Calculated properties

crystal; symmetry; case; functional; remark; IP [eV]; measured
ZrS2; R-3m; two-dimensional structure, 4-layer; DFT-LDA; -; 6.43; ZrS2 (P-3m1): ionisation energy = 6.9 eV (single crystal, (001) face, photoemission threshold)
RbDyO2 (11-20) surface; R-3m; 3.5 Å thick; DFT (PBEsol); -; 2.06; -
Mo2SSe2Te; Cm; two-dimensional structure, number of layers: 1; HSE06+D3; doubtful; 5.75; -
InI2; -; (001) slab, ≈11 Å thick, I → Br substitution at the outermost I sites; DFT-LDA; -; 6.06; -
Na2TlAs; P21/m; (010) surface, 11.3 Å film; optPBE-vdW; -; 3.62; -
GdAlO3 perovskite (100) surface; -; 10.6 Å thick; HSE12s; -; 7.45; -
Ga3AlN4 (010) surface; Cm; 6.3 Å thick; DFT-LDA; -; 6.19; -
PdPbF6; R-3m; (11-20) surface, 11.0 Å film; DFT (PBEsol); -; 8.22; -
TlCdSbCl6 (11-20) surface; P312; 10.2 Å thick; TASK; -; 7.32; -
SrCuBiS3 (010) surface; P21/m; 7.9 Å thick; HSE06 hybrid DFT; -; 5.02; -
HgZn4STe4 (11-20) surface; R3m; 4.3 Å thick; HSE06 hybrid DFT; -; 5.98; -
MgHg2Se3; Imm2; (100) surface, 4.3 Å film; HSE06 hybrid DFT; -; 6.18; -
KNaPH (11-20) surface; P3m1; 9.9 Å thick; r2SCAN meta-GGA; -; 3.09; -
WInO4 (001) surface; P21/c; 10.6 Å thick; HSE06 hybrid DFT; -; 6.47; -
SnGe4Si (100) surface; I-4m2; 8.2-Å-thick slab passivated with hydrogen; DFT-LDA; -; 4.45; -
ScInS2 (11-20) surface; P63/mmc; 7.3 Å thick; HSEsol; -; 4.88; -
BaSeS; Cmcm; sheet, 2 layers; HSE06+D3; -; 5.14; -
HfSn2S3Se3; R3; two-dimensional structure, 2-layer; r2SCAN+D3(BJ)-ATM; doubtful; 6.25; -
B4CO4; I-4; (110) surface, 4.0 Å film; MVS; -; 7.98; -
MgCdZn2Te4 (11-20) surface; R3m; 4.4 Å thick; r2SCAN meta-GGA; -; 5.78; -
Rb2Au2SeTe; Amm2; (010) surface, 10.5 Å film; r2SCAN meta-GGA; doubtful: the cells may differ in a second way, such as a distortion that only some of them made, so their differences needn't come from the stated change; 4.33; -
CoAlF6 (10-10) surface; R-3; 7.2 Å thick; r2SCAN+rVV10; -; 9.12; -
WSTe; -; Mo substituting for W (6-fold site) in a sheet, 1 in 12; r2SCAN meta-GGA; -; 5.14; -
TeSe2; R-3m; two-dimensional structure, 5-layer; PBEsol+D3(BJ); -; 5.55; -
ZnHfN2 (11-20) surface; R-3m; 9.9 Å thick; vdW-DF3-opt1; -; 4.54; -
HfSeTe; C2/m; two-dimensional structure, 3-layer; r2SCAN+D3(BJ); -; 5.04; -
Ag2HgGeSe4 (100) surface; I-42m; 8.8 Å thick; vdW-DF-C09; -; 5.47; -
BeAg2SnS4 (100) surface; I-42m; 13.1 Å thick; r2SCAN meta-GGA; -; 5.46; -
CsBeF3; P212121; (001) surface, 6.5 Å film; HSE06 hybrid DFT; -; 8.62; -
BaPt3 (11-20) surface; R-3m; 4.5 Å thick; HSEsol+SOC; -; 4.74; -
GeSi3 (001) surface; Pmmn; 5.5-Å-thick slab passivated with hydrogen; DFT (PBEsol); -; 5.28; -
rutile MgF2 (110) surface; -; 13.1 Å thick; DFT-LDA; -; 8.98; -